[rev-vdW-DF2] ordered MoSe0.5S1.5 (space group P3m1, No. 156), -0.8% biaxial strain in the (0001) plane: volume = 18 Å³ per atom
[PBEsol] Al5Ta (space group R-3c, No. 167), +0.75% uniaxial strain along [0001]: volume = 16 Å³ per atom
[EAM (force field)] hexagonal NiMg2 (space group P6_222, No. 180), -3% uniaxial strain along [0001] (remark: doubtful: it relaxed to a cell whose proportions differ from the given one's by over 8%): volume = 19 Å³ per atom; vs experiment: unstrained NiMg2 (P6222): volume = 17.17 Å³/atom (diffraction)
[optB88-vdW] AuCuTe (space group Cmcm, No. 63): volume = 24 Å³ per atom
[LDA] TiPtNi2Si4 (space group Pm), at 10 GPa: volume = 13 Å³ per atom
[PBE] open-framework silicon (Si24) (space group Cmcm, No. 63), -3.6% uniaxial strain along [010]: volume = 22 Å³ per atom; vs experiment: unstrained Si (Fd-3m): volume = 20.02 Å³/atom (298 K, diffraction)
[PBE] LuYCo4 (space group F-43m): volume = 15 Å³ per atom
[PBEsol] PbZrO3 (space group P4mm): volume = 14 Å³ per atom; vs experiment: PbZrO3 (Pbam): volume = 14.27 Å³/atom (100 K, diffraction)